Computed values

- Ir3O8 [#65]: r2SCAN meta-GGA DOS within ~0.4 eV of EF 0.692 states/eV per atom
- SOD-magnesium oxide: DFT (PBE) (remark: without LO-TO splitting) highest Γ-point phonon frequency 671 1/cm [experiment: MgO (rocksalt, Fm-3m): highest zone-centre phonon = 396.5 cm⁻¹ (single crystal, 295 K, infrared reflectance)]
- VWC [Pmn21]: RPBE DOS within ~0.2 eV of EF 0.538 states/eV per atom
- scandium niobate [#36]: r2SCAN meta-GGA (remark: doubtful: it includes the strain energy of another functional's geometry) heat of formation -3.2 eV/atom
- SnPbSi6 [#160]: DFT-LDA stiffness matrix element C44 43.39 GPa, Poisson's ratio νH in the Hill approximation 0.241, longitudinal wave velocity of the polycrystalline aggregate 5.588 km s⁻¹, isotropic aggregate VS 3.265 km s⁻¹, Debye temperature derived from elastic moduli 380.4 K
- 10H-silicon carbide [#156], uniaxial [1-100] strain of +2%: Tersoff (force field) volume per atom 10 Å^3/atom [experiment: unstrained SiC (P3m1): volume = 10.34 Å³/atom (diffraction)]
- ZnTaO3 [#221]: vdW-DF lowest ω_opt(Γ) (< 0 if imaginary) -98.44 1/cm
- AgIn [#156], biaxial ε∥ = +1.6%, (0001) plane: r2SCAN meta-GGA ΔE vs. the undeformed cell 2.128 meV/atom, ⟨σ∥⟩ (tension positive) 1.070 GPa
- MgZnSiGeO6 [R3]: RPBE electron effective mass 0.32 m_0
- HfMo2Si2 [#139], with the lattice vectors of HfNi2Si2: r2SCAN meta-GGA DOS within ~0.2 eV of EF 0.777 states/eV per atom
- Cs2LiAlI6 [P4/mmm]: PET-OMAD-S (machine-learned potential) lowest ω_opt(Γ) (< 0 if imaginary) -158.4 1/cm
- hexagonal LaCl3 [P63/m], -2.4% biaxial strain in the (0001) plane: DFT (PBEsol) calculated minimum vertical band gap 4.113 eV [experiment: unstrained LaCl3 (P63/m): optical gap = 6.53 eV (10 K, luminescence excitation spectrum)]
- Cd2ZnTe3 [#156]: Stillinger-Weber (force field) bulk elastic modulus 47 GPa
- zinc-blende MgSe [F-43m]: DFT (PBEsol) Poisson's ratio νH in the Hill approximation 0.358, longitudinal wave velocity of the polycrystalline aggregate 4.550 km s⁻¹, isotropic aggregate VS 2.139 km s⁻¹, Debye temperature derived from elastic moduli 241.4 K
- Sc2YN3 [#164]: DFT (PBEsol) lowest ω_opt(Γ) (< 0 if imaginary) 152.7 1/cm
- PbSnSe2 [#166]: PET-OMat-S (machine-learned potential) volume per atom 29 Å^3/atom
- Pb3ICl5, sheet: DFT (PBEsol) lattice parameter a 7.502 Å, ⟨dNN⟩ 2.923 Å, distance between the outermost atomic planes 3.445 Å
- Cu2InGaO4 [P-3m1]: MACE-MPA-0 (machine-learned potential) (remark: without LO-TO splitting) highest Γ-point phonon frequency 658 1/cm
- Mg3ZnO4 [Pm-3m]: rigid-ion Morse (force field) G_VRH 103.5 GPa, modulus of elasticity (Hill average) 258.8 GPa, total energy with respect to the Cmmm structure 1.14 meV/atom
- ordered MgGe0.5Si0.5O3 [#146]: SevenNet-0+D3(BJ) (machine-learned potential) heat of formation -2.5 eV/atom
- TiSnN2 [#166], 7.5 GPa: AM05 DOS within ~0.2 eV of EF 0.179 states/eV per atom, mean Fermi velocity ⟨vF⟩ 2.859 10⁵ m/s
- Zn2CuGeO4 [#160]: DFT (PBEsol) heat of formation -1.1 eV/atom
- WMoS4, sheet, +1% biaxial strain in its plane: HSE06@PBE conduction band minimum below the vacuum level 3.9 eV
- CuGaSn2O6 [#146]: SevenNet-0 (machine-learned potential) lowest ω_opt(Γ) (< 0 if imaginary) 93.56 1/cm